Simulation summary

When a neutral Ga vacancy (10-fold site) in BaZn$_2$Ga$_6$ (space group P4/mmm) (36-atom cell) is calculated with DFT-PBEsol, the mean outward shift of the defect site's first shell of neighbours is -0.090 Å and the largest shift of a host atom is 0.122 Å. When the BaRu$_2$O$_6$ (100) surface (space group Pbam) (12.0 Å film) is calculated with optB86b-vdW, the theoretical band gap is 0.00 eV. We ran r²SCAN+D3(BJ)-ATM on the Rb$_2$PdF$_6$ (111) surface (space group Fm$\bar{3}$m) (19.8 Å film) and found that its surface energy is 0.19 J/m². When BaAg2GaGe (space group P4/nmm) is calculated with r²SCAN-L, the theoretical band gap is 0.00 eV. Experimentally, bulk Cu3Sn (Cmcm) has a band gap of 0 eV (metallic, no gap). We ran r²SCAN+SOC on the Cu$_3$Sn (11$\bar{2}$0) surface (space group P6$_3$/mmc) (5.5 Å film) and found that its theoretical band gap is 0.00 eV. We ran DFT (LDA) on a K-on-Y substitution in fergusonite YTaO$_4$ (space group C2/c) (1 in 8) and found that its net spin moment of the cell is 2 μB and its largest spin moment on one atom is 0.577 μB. We ran DFT-r2SCAN on Sn2Si2CGe3 (space group Cmm2) and found that its bulk modulus is 81 GPa. When Mg$_3$PdAl$_3$Sn$_2$ (space group P$\bar{6}$2m) is calculated with DFT-HSE06, the bulk modulus is 68 GPa.